Computed values

Q: What does AM05 give for zinc-blende boron phosphide (+3% [110]/[001] shear strain)?
A: The energy relative to the unstrained cell is 6.038 meV/atom and the shear stress is 5.477 GPa.

Task: estimate the r2SCAN-L result for tetragonal RbLi2F3 (I4/mmm).
Answer: mean electron mass 0.59 m_e

Task: estimate the HSE06 result for tetragonal Rb5BrI4 (I4/mmm).
Answer: computed smallest direct gap 4.800 eV

Task: estimate the HSE06 result for monoclinic Ga2AlB2Sb5 (Cm).
Answer: volume 24.1 Å³/atom

Task: estimate the HSEsol result for orthorhombic ScPO4 (scandium orthophosphate) (Cmmm).
Answer: computed smallest direct gap 2.922 eV

Task: estimate the r²SCAN result for ZrNb3Al2C2 (P3m1).
Answer: density of states within about 0.2 eV of the Fermi level 0.373 states/eV per atom

Task: estimate the r²SCAN result for rhombohedral Ge5SSe3Te (R3m) ((0001) biaxial strain, ε∥ = +1%, ε⊥ = 0) (remark: without LO-TO splitting).
Answer: top optical phonon 248 cm-1

Task: estimate the TM result for cubic ScCuPb (F-43m).
Answer: energy of formation -0.29 eV/atom

Q: What does PBEsol give for hexagonal KGaSi (P6_3/mmc) (remark: without LO-TO splitting)?
A: The top optical phonon is 376 cm-1.

Q: What does SevenNet-0 (machine-learned potential) give for tetragonal Hf2Zr2C (P4/mmm)?
A: The elastic constant C44 is 18.12 GPa, the Poisson's ratio (Hill average) is 0.371, the longitudinal speed of sound in a polycrystal is 4.422 km/s, the transverse speed of sound in a polycrystal is 2.000 km/s and the elastic Debye temperature is 250.2 K.

Q: What does PBEsol give for hexagonal Sr2Ag6Al3Ga (P-6m2)?
A: The bulk modulus is 75 GPa.

Task: estimate the DD-r2SCANH result for fluorite cadmium(II) fluoride (Fm-3m) (uniaxial ε_[111] = -2.25%, ε⊥ = 0).
Answer: computed band gap 7.52 eV
In experiments on unstrained CdF2 (Fm-3m), the band gap is 8.0 eV (approximate value).

Task: estimate the PBEsol result for cubic MgZrRu4 (F-43m) (biaxially strained by +3% in the (001) plane).
Answer: volume 16.0 Å³/atom

Task: estimate the PET-MAD-S 1.6 (machine-learned potential) result for ZrMo2C2 (Immm).
Answer: energy of formation -0.43 eV/atom

Task: estimate the PBEsol result for kotulskite (palladium monotelluride) (P6_3/mmc).
Answer: phonon-limited resistivity at 300 K 24.3 μΩ cm
Experiment gives it a resistivity of 61.7 μΩ cm (NiAs-type hexagonal, single crystal, 300 K, four-probe resistivity).

Q: What does G0W0+BSE give for rhombohedral CaIn2TiO6 (R3)?
A: The refractive index at 589 nm with excitons is 2.219.